Simulation summary

Compound, Space group, System, measured, Method, Remark, Result
Zr₅Nb₃ intermetallic, No. 6, -, -, PBEsol, -, "near-Fermi-level density of states (DOS, window half-width ≈ 0.2 eV) 1.248 states/eV per atom"
anatase hafnium oxide, -, -, -, SevenNet-0+D3(BJ) (machine-learned potential), -, total energy relative to the CaF₂-type structure -18.77 meV atom⁻¹
ordered W₀.₅Mo₀.₅S₂, -, "sheet, in-plane uniaxial ε = -1.5%, ⊥ shortest lattice translation", -, r2SCAN, -, E_strain 2.953 meV atom⁻¹; 2D uniaxial stress σ (positive in tension) -2.180 N/m
CaCdI₄ (calcium cadmium iodide), No. 12, -, -, PBEsol+D3, -, volume 34.7 A^3/atom
InGaAsSb, No. 160, "uniaxially strained by +4.5% along [0001], zero transverse strain", -, LDA, without LO-TO splitting, top zone-centre optical mode 222 cm-1
hexagonal Li3Sb, P63/mmc, at 1.5 GPa, Li3Sb (P63/mmc) at ambient pressure: volume 19.88 Å³/atom (diffraction), r2SCAN, -, volume 19.0 A^3/atom
In₂BSb₃, No. 164, biaxially strained by -2% in the (11-20) plane, -, r2SCAN, doubtful, E_strain 5.442 meV atom⁻¹
V₂Ti₄CN, No. 164, -, -, PBE, -, "near-Fermi-level density of states (DOS, window half-width ≈ 0.2 eV) 1.161 states/eV per atom"